As measured, Sb2S3 (Pnma) has a bulk modulus of 27.2 GPa (300 K, synchrotron powder XRD). We ran PBE+D3, Reuss's bound, as under hydrostatic pressure on stibnite Sb2S3 [Pnma] and found that its B0 is 31 GPa. In the lab, Cs2NaBiCl6 (Fm-3m) shows a volume of 31.87 Å³/atom (298 K, diffraction). When double perovskite Cs2NaBiCl6 is calculated with RPBE, the average volume per atom is 36.9 Å³/atom.